r²SCAN+rVV10 run on BaSeF in C2/m, No. 12 finished: volume = 24 Å^3/atom
r²SCAN run on NiAs-type CoS in P6_3/mmc, No. 194 finished: volume = 13 Å^3/atom; vs experimental value: volume 12.66 Å³/atom (diffraction)
r²SCAN run on KFeZnP2 in Cccm, No. 66 finished: volume = 21 Å^3/atom
PBE run on alpha-AlF3 in R-3c, No. 167 finished: volume = 12 Å^3/atom; vs experimental value: volume 10.90 Å³/atom (diffraction)
PBE run on gersdorffite (NiAsS) in P2_13, No. 198 finished: volume = 15 Å^3/atom; vs experimental value: volume 15.28 Å³/atom (diffraction)
PBE run on Tb3Hf2B10 in P6/mmm, No. 191 finished: volume = 11 Å^3/atom
vdW-DF-cx run on Tb2Cl5F in Pm, No. 6 finished: volume = 22 Å^3/atom
PBEsol run on MnAsO4·H2O in C2/c, No. 15 finished: volume = 11 Å^3/atom; vs experimental value: volume 9.94 Å³/atom (4 K, diffraction)
r²SCAN run on Cs7Fe4As4I5 in P4/mmm, No. 123 finished: volume = 35 Å^3/atom
PBE run on BiCuW2O8 in P-1, No. 2 finished: volume = 14 Å^3/atom; vs experimental value: BiCuW2O8 (P1): volume 13.12 Å³/atom (diffraction)
r²SCAN+U run on MnCr2NbO8 in Imm2, No. 44 finished: volume = 10 Å^3/atom
PBE run on MoCl3 in C2/m finished: volume = 27 Å^3/atom; vs experimental value: MoCl3 (C2/c): volume 22.32 Å³/atom (diffraction)
r²SCAN+D4 run on (C12H8Cl)Cl in P2_1, No. 4 finished: volume = 11 Å^3/atom
r²SCAN run on monoclinic Ga2O3 finished: volume = 10 Å^3/atom; vs experimental value: volume 10.44 Å³/atom (273 K, diffraction)
r²SCAN+rVV10 run on LaThI6 in I4/m finished: volume = 39 Å^3/atom
r²SCAN run on LaRe3B2 in P6/mmm, No. 191 finished: volume = 14 Å^3/atom